* W3MoS2Se6 (P3m1), -1.6% (0001) biaxial strain: DFT-LDA computed smallest direct gap 1.004 eV
* HfSn3S8 (P2/m), +1% biaxial strain in the (001) plane: PBE+D3(BJ) (remark: doubtful: the gap is so narrow that the bands may be crossed or inverted) computed smallest direct gap 0.640 eV
* MgSiN2 (P3m1), lattice fixed to that of MgGeN2: DFT-LDA computed smallest direct gap 1.294 eV [experiment: MgSiN2 (Pna21): smallest direct gap = 6.35 eV (film, optical transmittance)]
* H2PbMoO6 (R-3), lattice fixed to that of H2SnMoO6: DFT (PBE) computed smallest direct gap 1.350 eV
* HfGe2TiO8 (C2/m), lattice fixed to that of HfZr2TiO8: WC computed smallest direct gap 0.664 eV
* 2H-SnS2 (P-3m1), +0.5% (0001) biaxial strain: HSE06@PBE computed smallest direct gap 2.402 eV [experiment: unstrained SnS2 (P-3m1): smallest direct gap = 2.88 eV (optical measurement)]
* zincblende AlP, +1.5% [001] uniaxial strain: HSE06@PBE computed smallest direct gap 4.074 eV [experiment: unstrained AlP (F-43m): smallest direct gap = 3.62 eV (experimental value from Madelung's handbook)]
* MgSeO4 (Cmcm): DFT-LDA computed smallest direct gap 3.045 eV
* InBN2 (R3), pressurized to 2.5 GPa: DFT-LDA (remark: doubtful: the gap is so narrow that the bands may be crossed or inverted) computed smallest direct gap 0.230 eV
* GeSi2 (C2/m), -1.5% [100] uniaxial strain: DFT (PBEsol) computed smallest direct gap 0.277 eV
* MgCdZn2O4 (P3m1), +2% [11-20] uniaxial strain: DFT-LDA computed smallest direct gap 0.477 eV
* SnO2 (P3_221): r²SCANh computed smallest direct gap 3.178 eV [experiment: SnO2 (tetragonal, P42/mnm): band gap = 3.6 eV]
* In2GaSe2S, 2D slab: LAK computed smallest direct gap 2.421 eV
* zincblende CdTe, -1% (001) biaxial strain: PBE0 computed smallest direct gap 2.064 eV [experiment: unstrained CdTe (F-43m): band gap = 1.45 eV (298 K)]
* CuAlW2O8 (P2): DFT (r2SCAN) computed smallest direct gap 0.865 eV
* Zr3Si5C8 (P-4), +1.5% biaxial strain in the (100) plane: HSE06@PBE computed smallest direct gap 1.136 eV
* GaAl3AsSb3 (Cm), -2% (100) biaxial strain: GLLB-SC computed smallest direct gap 1.214 eV
* ordered LiCl0.5I0.5 (R-3m), -3.6% (10-10) biaxial strain: HSE06@PBE computed smallest direct gap 4.089 eV
* CuAu-ordered Ga0.5In0.5P: DFT (PBEsol) computed smallest direct gap 0.905 eV [experiment: Ga0.5In0.5P (alloy, F-43m): band gap = 1.9 eV (298 K, direct, random alloy (disordered Ga/In))]
* Hf2TiSiO8 (I-4m2), +2.4% [110] uniaxial strain: GW (G₀W₀@PBE) computed smallest direct gap 6.133 eV
* cubic BaF2 (Fm-3m), [111] axis strained by +1.6%, remaining dimensions unchanged: PBE+D3 computed smallest direct gap 6.718 eV [experiment: unstrained BaF2 (Fm-3m): smallest direct gap = 11.0 eV (far-UV reflectance)]
* SrS (Fm-3m), on the lattice of SrSe: DFT (r2SCAN) computed smallest direct gap 3.549 eV [experiment: unstrained SrS (NaCl structure, Fm-3m): smallest direct gap = 4.83 eV (2 K, at X)]
* zincblende ZnSe (F-43m): GW (G₀W₀@LDA) computed smallest direct gap 1.826 eV [experiment: band gap = 2.71 eV (zincblende, 300 K)]
* ferroelectric LiTaO3, -0.5% [11-20] uniaxial strain: PBE0@PBE computed smallest direct gap 6.342 eV [experiment: unstrained LiTaO3 (R3c): smallest direct gap = 4.9 eV (298 K)]